MgGa2Te2Se2 [C2] was studied in HSE, where its calculated minimum direct band gap equals 2.38 eV. BaZn2Sb2 [Pnma] was studied in HSE06+D3, where its magnetization M equals 0.00 μ_B/atom. Y₂Si₇O₂ [R3̄m] was studied in Boltzmann equation in r2SCAN, where its fractional contribution of intermode tunnelling to κph at T = 300 K from the phonon Boltzmann equation in r2SCAN equals 2.06 %, its r2SCAN anisotropy ratio (max/min) of the lattice thermal conductivity κL at 300 K equals 3.5, its r2SCAN average phonon linewidth-to-frequency ratio at 300 K equals 0.8 % and its average lattice thermal conductivity at 300 K from the Boltzmann transport equation with r2SCAN equals 18.53 W/m·K. The (202̄1) face of Co₃Ni [P6₃/mmc] was studied in r²SCAN, where its WF equals 4.77 eV. Ca₄LaBiTe₄ [I4/m] (gap: G0W0, wavelength: 248, period: 100, width: 30, height: 150) was studied in r2SCAN with the gap of G0W0@r2SCAN, with independent particles, where its Re(ñ) of the film at 248 nm equals 2.64 and its film extinction coefficient at 248 nm equals 1.43. Within GGA-PBEsol, Hf₃ZrTa₄Nb₈ [Pm3̄m] is found to have a cell volume per atom of 18.5 Å³/atom. Within MPB, on r2SCAN with the gap of HSE06, TiGeO4 [Cmmm] is found to have a minimum waveguide pitch (two guides, λ = 450 nm) of 580 nm. FeIr₃O₆ [R3] was studied in r2SCAN+U, where its shear modulus equals 76 GPa and its Young's modulus of elasticity equals 207 GPa. WTe₂ [Pnma] was studied in Boltzmann transport at a constant relaxation time (r2SCAN's bands fitted to HSE06's, with spin-orbit coupling), where its n-type PF_max (600 K, τ = 10 fs) equals 17.4 μW/(cm K²), its n-type PF_max (best axis, 600 K, τ = 10 fs) equals 41.4 μW/(cm K²), its peak thermoelectric power factor (PF) for holes at 600 K with a constant relaxation time of 10 fs equals 14.0 μW/(cm K²), its best-axis power factor S²σ at optimal hole doping at 600 K for a relaxation time of 10 fs equals 28.7 μW/(cm K²), its intrinsic (undoped) thermoelectric power at 600 K equals -43 μV/K and its conductivity effective mass at an electron concentration of 10²⁰ cm⁻³ and 600 K equals 0.37 mₑ. ZrAuIn [F4̄3m] (temperature: 900, bands: hse06, carriers: holes, doping: 19) was studied in perturbation theory (r2SCAN), where its high-frequency dielectric constant ε∞ used in the AMSET calculation equals 20.7. Within r²SCAN, CaPt₂Be₂ [I4/mmm] is found to have an E_f of -0.79 eV per atom. CuAu2TaTe4 [P-42m] (temperature: 600, bands: hse06, carriers: holes, doping: 19) was studied in strained cells' stresses (r2SCAN), where its longitudinal (P-wave) modulus fed into AMSET equals 57 GPa. Within r²SCAN, ZrNbC2 [R-3m] is found to have a cell volume per atom of 12.1 Å³/atom. Within r²SCAN, the (201) face of CsMgBi [P2₁3] is found to have an E_surf of 0.30 J/m2. B1 MgTe was studied in HSE, where its ε_inf equals 7.69, its frequency of the lowest-lying optic mode at the zone centre equals 143 cm⁻¹ and its highest zone-centre vibrational frequency including the LO shift equals 254 cm⁻¹. Within GGA-PBEsol, the (310) surface of Ti4ON4 [I4/m] is found to have an E_surf of 1.32 J/m2. BiSbTe3 [C2/m] (temperature: 600, bands: hse06, carriers: electrons, doping: 19) was studied in strained cells' levels (r2SCAN, without spin-orbit coupling), where its electron DP constant equals 1.3 eV. Within LDA, Mo₂C [Pbcn] is found to have a shear modulus of 166 GPa and a Young's modulus of elasticity of 428 GPa. As measured, it has a shear modulus of 139 GPa (ultrasonic pulse-echo) and a Young's modulus of 351 GPa (ultrasonic pulse-echo). Within HSE, Sr3UO6 [P21/c] is found to have a calculated band gap Eg of 4.13 eV. SnP [P3̄m1] was studied in r²SCAN, where its mass per unit volume equals 4.89 g/cm3, its energy relative to the most stable decomposition products equals 60 meV/atom, its atomisation energy per atom equals 3.32 eV per atom and its DOS at the Fermi level equals 0.16 per eV per atom. As measured, SnP (GeP type, tetragonal, I4mm) has a density of 5.68 g/cm³ (high-pressure phase quenched to ambient, powder X-ray diffraction). SrCu₂O₄ [Fmmm] was studied in r2SCAN+U, where its mass per unit volume equals 4.75 g/cm3 and its energy relative to the most stable decomposition products equals 20 meV/atom. Within r²SCAN, Ti₅Ge₂N₈ [R3̄m] is found to have an E_f of -1.28 eV per atom. Cs₅RbIn₂Bi₂As₂ [C2/m] was studied in r2SCAN+rVV10, where its bulk modulus B equals 13 GPa. β-GaO(OH) was studied in r²SCAN, where its E_f equals -1.70 eV per atom. When GaO(OH) (Pnma) is measured, the formation enthalpy is -705.1 kJ/mol (powder, from solubility measurements and heat-capacity entropy).